First-principles data

Within GGA-PBEsol, HfLaP2 (R-3m, no. 166) (on the lattice of SrHfP2) is found to have a N(E) within ~0.2 eV of EF of 0.377 states/eV per atom, an average electron speed at the Fermi level of 6.464 10⁵ m/s, a ħω_p (directional average) of 4.732 eV, a ħω_p,ab of 4.865 eV, an intraband plasma energy for polarisation parallel to the c axis of 4.454 eV and a product of resistivity and electron mean free path, averaged over directions of 15.61 10⁻¹⁶ Ω m². Within revPBE0, N (C2/c) (+2% uniaxial strain along [001]) is found to have a calculated lowest direct bandgap of 10.57 eV. Experimentally, N2 (Pa-3) has an optical gap of 8.5 eV (film, 6 K, VUV absorption).